Q: What does WC+U give for NiO [R-3m] (-1.5% uniaxial strain along [11-20])?
A: The largest atomic spin magnetic moment is 1.728 Bohr magnetons.
Measurements on unstrained NiO (rhombohedral, R-3m) find an ordered moment of 2 μB (for Ni, neutron diffraction).

Q: What does HSE give for NiWO4 [P2/c] (+3% biaxial strain in the (100) plane) (remark: not the ground state)?
A: The largest atomic spin magnetic moment is 1.767 Bohr magnetons, the strain-induced change in total energy is 16.75 meV atom⁻¹ and the direction-averaged in-plane stress σip (positive for tension) is 8.322 GPa.
In experiments on NiWO4 (P2/c), the ordered moment is 2.25 μB (for Ni, by neutron diffraction, on a single crystal).

Q: What does r²SCAN give for Ba2V2Se2OF2 [I4/mmm] (+1.5% uniaxial strain along [100], other dimensions held) (remark: not the ground state)?
A: The largest atomic spin magnetic moment is 2.384 Bohr magnetons, the strain-induced change in total energy is 2.024 meV atom⁻¹ and the stress along the uniaxial loading direction (positive for tension) is 2.192 GPa.

Task: estimate the r2SCAN+rVV10 result for AgO2F6 [P-1] (at 1 GPa).
Answer: largest atomic spin magnetic moment 0.329 Bohr magnetons

Task: estimate the HSE result for ZrFe2Ga [Fm-3m] (on the lattice of TiFe2Ga) (remark: doubtful: a control may not isolate what it is meant to, or may not be quite as described).
Answer: largest atomic spin magnetic moment 0.534 Bohr magnetons

Q: What does GGA-PBEsol give for CrTiSi3C5 [P3m1]?
A: The largest atomic spin magnetic moment is 1.685 Bohr magnetons.

Task: estimate the r²SCAN result for NiY2SiO6 [R-3].
Answer: largest atomic spin magnetic moment 1.678 Bohr magnetons

Q: What does PBEsol0 give for La2CrMoO8 [C2] (+3% uniaxial strain along [001])?
A: The largest atomic spin magnetic moment is 1.855 Bohr magnetons.

Q: What does MS-B86bl give for TiV2MoO6 [R3] (+1.2% biaxial strain in the (11-20) plane) (remark: doubtful)?
A: The largest atomic spin magnetic moment is 1.967 Bohr magnetons.

Task: estimate the r2SCANh result for ScSbNi2O6 [R3] (-1.5% biaxial strain in the (11-20) plane) (remark: not the ground state).
Answer: largest atomic spin magnetic moment 1.709 Bohr magnetons
Measurements on unstrained ScSbNi2O6 (R3) find an ordered moment of 1.72 μB (for Ni, 4 K, neutron powder diffraction).

Q: What does r2SCAN+rVV10 give for Cu2MnTiS2Se2 [Fmm2] (remark: not the ground state)?
A: The largest atomic spin magnetic moment is 4.271 Bohr magnetons.

Task: estimate the HSE result for V3GaO8 [Cm] (-3.6% uniaxial strain along [010], other dimensions held).
Answer: largest atomic spin magnetic moment 0.768 Bohr magnetons, strain-induced change in total energy 14.98 meV atom⁻¹ and stress along the uniaxial loading direction (positive for tension) -12.03 GPa

Task: estimate the LDA result for Mg2V2I3Br5 [Cm] (remark: not the ground state).
Answer: largest atomic spin magnetic moment 2.530 Bohr magnetons

Task: estimate the PBEsol+U result for CoPtF6 [R-3] (+1.6% biaxial strain in the (10-10) plane).
Answer: largest atomic spin magnetic moment 2.779 Bohr magnetons

Task: estimate the LDA result for CdNiC2O6 [R-3] (+2% biaxial strain in the (0001) plane).
Answer: largest atomic spin magnetic moment 1.563 Bohr magnetons

Q: What does HSE give for BaMoF6 [R-3m]?
A: The largest atomic spin magnetic moment is 1.734 Bohr magnetons.

Q: What does rSCAN give for K2MnCl4Br2 [I4/mmm]?
A: The largest atomic spin magnetic moment is 3.123 Bohr magnetons.

Task: estimate the HSE result for YVOSe2 [C2/m] (at 5 GPa).
Answer: largest atomic spin magnetic moment 1.880 Bohr magnetons

Q: What does GGA-PBEsol give for CoSnF6 [R-3]?
A: The largest atomic spin magnetic moment is 2.628 Bohr magnetons.

Task: estimate the MN15-L result for Ba2HfMnO6 [Fm-3m] (remark: not the ground state).
Answer: largest atomic spin magnetic moment 3.384 Bohr magnetons

Q: What does r²SCAN give for Sr2MnO2Cl2 [I4/mmm] (-0.8% uniaxial strain along [001])?
A: The largest atomic spin magnetic moment is 4.238 Bohr magnetons, the strain-induced change in total energy is 0.279 meV atom⁻¹ and the stress along the uniaxial loading direction (positive for tension) is -0.628 GPa.

Q: What does r²SCAN give for Mn6Se4TeS [Cm]?
A: The largest atomic spin magnetic moment is 4.573 Bohr magnetons.

Q: What does r²SCAN give for FeGa2Te4 [P-42m] (-3.6% uniaxial strain along [001]) (remark: not the ground state)?
A: The largest atomic spin magnetic moment is 3.395 Bohr magnetons.

Task: estimate the rev-vdW-DF2 result for CeAgGe [P6_3mc].
Answer: largest atomic spin magnetic moment 0.864 Bohr magnetons
Experimentally, it has an ordered moment of 1.6 μB (for Ce, neutron powder diffraction).